r2SCAN run on trigonal Ti6Ta2Mo (space group P-3, No. 147), (11-20) surface, film thickness 7.8 Å finished: calculated band gap = 0.0 eV
HSE06 run on Ag2AlGaTe4 (space group Pc) (remark: doubtful) finished: calculated band gap = 0.2 eV
PBEsol run on tetragonal V2RhPd2 (space group I4/mmm, No. 139) finished: calculated band gap = 0.0 eV
HSE06+D3(BJ) run on α-ZrNCl, two-dimensional crystal, 2L finished: calculated band gap = 2.9 eV; vs lab value: bulk ZrNCl (R-3m): band gap 2.5 eV